DFT results

According to GGA-PBE, the (001) face of rutile germania (P42/mnm, No. 136) (8.7 Å film) has an E_surf of 1.9 J/m^2.
According to GGA-PBE, tetragonal sodium thiophosphate has a static k value of 10.
Experimentally, Ir (Fm-3m) has a volume of 14.15 Å³/atom (diffraction). At the GGA-PBEsol level, fcc Ir (Fm-3m) shows a volume per atom of 14 A^3/atom.
According to GGA-PBEsol, nickel trialuminide (Cmmm, No. 65) has a near-Fermi-level density of states (DOS, window half-width ≈ 0.4 eV) of 0.426 states/eV per atom.